AlInN2 (R-3m, No. 166), pressure: 6 GPa / rMGGAC / theoretical band gap 3.01 eV [experiment: Al0.5In0.5N (alloy, wurtzite, P63mc): optical gap 2.56 eV (film, sputtered on sapphire, degenerate n-type 10^20-10^21 cm-3, Burstein-Moss shifted)]
Y4SbS3 (Cmmm) / DFT (LDA) / theoretical band gap 0.00 eV
F6LiTlZr (P312, No. 149), (0001) in-plane biaxial strain of -1.5% / DFT-HSE06 / theoretical band gap 6.66 eV
Au4K4SSe2Te (Imm2, No. 44) / DFT-HSE06 / theoretical band gap 2.75 eV
Cd2RaSb2 (P-3m1, No. 164) / MGGAC / theoretical band gap 0.80 eV
Al4As2PSb (I-42m, No. 121) / DFT-HSE06 / theoretical band gap 1.83 eV
Cu2Pd3 (R-3m, No. 166), pressure: 8 GPa / HISS / theoretical band gap 0.00 eV
cubic perovskite BaMoO3 (Pm-3m), -3% uniaxial strain along [111], other dimensions held / HSE12s+SOC / theoretical band gap 0.00 eV
GaSc2Zr (Pmm2, No. 25) / DFT-PBEsol / theoretical band gap 0.00 eV
wurtzite boron nitride, uniaxial [11-20] strain of -1.5% / DD-r²SCANH / theoretical band gap 7.24 eV [experiment: unstrained BN (hexagonal, P63/mmc): band gap 5.9 eV (direct)]
Se5Te3W4 (P3m1, No. 156), uniaxial [1-100] strain of +3% / DFT-HSE06 / theoretical band gap 0.63 eV
LaMg2Zn2 (I4/mmm, No. 139) / DFT (LDA) / theoretical band gap 0.00 eV
ILi6O5Sb (F-43m, No. 216), keeping the Li6PO5I lattice / WC / theoretical band gap 2.25 eV
PtRh2Zn (Cmmm) / HSE03 / theoretical band gap 0.00 eV
Hf2NSi (Immm, No. 71) / DFT-r2SCAN / theoretical band gap 0.00 eV
2H-ScCuO2 (P63/mmc), at 5 GPa / DFT-HSE06 / theoretical band gap 3.86 eV [experiment: ScCuO2 (3-layer polytype, R-3m) at ambient pressure: optical gap 3.88 eV (powder, UV-vis absorption spectra)]
Al3CuNiPt (P3m1, No. 156), uniaxial [1-100] strain of -2.4% / DFT-HSE06 / theoretical band gap 0.00 eV
SrIn2Se4 (I422), on the lattice of CaIn2Se4 / GW (G0W0@r²SCAN) / theoretical band gap 2.97 eV
CsLaS2 (P63/mmc), on the lattice of CsTbS2 / DFT-HSE06 / theoretical band gap 3.09 eV
AsN6PZn4 (Cm, No. 8) / DD-r²SCANH / theoretical band gap 4.05 eV
BiO2Y2 (I4/mmm, No. 139), uniaxial [100] strain of +1.5% / mBEEF / theoretical band gap 0.00 eV [experiment: unstrained BiO2Y2 (I4/mmm): band gap 0 eV (a metal, no gap)]
L-FMg2N / HSE06@PBE / theoretical band gap 3.50 eV
C3MoNbTa4 (P3m1, No. 156) / DFT-HSE06 / theoretical band gap 0.00 eV
F6MoSr (C2/m, No. 12) / DFT-HSE06 (remark: doubtful) / theoretical band gap 2.18 eV